r²SCAN run on Ca2 Mg1 Sn1 in Fm3̄m, cubic finished: mean atomic volume = 28.4 Å^3/atom
r²SCAN run on Ca1 Na3 Ni4 O8 in C2/m, monoclinic finished: density ρ = 4.86 g/cm³, E_hull (compound itself excluded from the hull) = 38 meV per atom, cohesion energy = 4.48 eV atom⁻¹, electronic DOS g(E_F) = 0.07 per eV per atom
r2SCAN+U fit to orders, mean field run on KPdCrF6 in F-43m finished: mean-field T_C from exchange constants fitted to the energies of magnetic configurations = 240 K
r2SCAN+rVV10 run on RbFeBeAs2 in Pmmn finished: mean atomic volume = 21.4 Å^3/atom
r²SCAN run on lithium ruthenate in C2/m, monoclinic finished: E_f = -1.71 eV atom⁻¹
r2SCAN+U run on Mn4 Na5 O10 in P1, triclinic finished: E_f = -1.92 eV atom⁻¹
r2SCAN+U run on F3 Li1 V1 in P6₃22, hexagonal finished: E_f = -3.05 eV atom⁻¹
PBE run on GdIrSi in Pnma finished: E_f = -1.00 eV atom⁻¹
r²SCAN run on Cd3 Gd1 in P6₃/mmc, hexagonal finished: mean atomic volume = 23.6 Å^3/atom
PBE run on F6 Li1 Mn2 in C2/c, monoclinic finished: net magnetic moment μ = 0.00 μB per atom
r2SCAN+D4 run on Sb2Te3 in P21/m finished: net magnetic moment μ = 0.00 μB per atom
r²SCAN run on Ge1 Mn2 S4 in Pnma, orthorhombic finished: density ρ = 3.64 g/cm³, E_hull (compound itself excluded from the hull) = -2 meV per atom, cohesion energy = 3.98 eV atom⁻¹ [experimental value: density = 3.59 g/cm³ (orthorhombic, calculated from X-ray cell)]
DD-r2SCANH with spin-orbit coupling run on cesium germanium triiodide in R3m, rhombohedral finished: calculated band-gap energy = 1.18 eV [experimental value: band gap = 1.6 eV]
r2SCAN linear response, Monte Carlo run on Cr1 Nd2 O4 in I4/mmm, tetragonal finished: Néel point calculated by the linear-response method = 184 K
r2SCAN linear response run on Br1 Cl2 Ti1 in Cmcm, orthorhombic finished: Weiss constant θ from linear-response J_ij = -482 K
PBE run on antiperovskite Fe₃SnN in Pm3̄m, cubic finished: largest local moment = 1.64 μ_B, magnetisation μ_0M = 1.02 T, magnitude of the spin polarization at the Fermi level = 60 %, min(E_non-FM) − E_FM = 2 meV per magnetic atom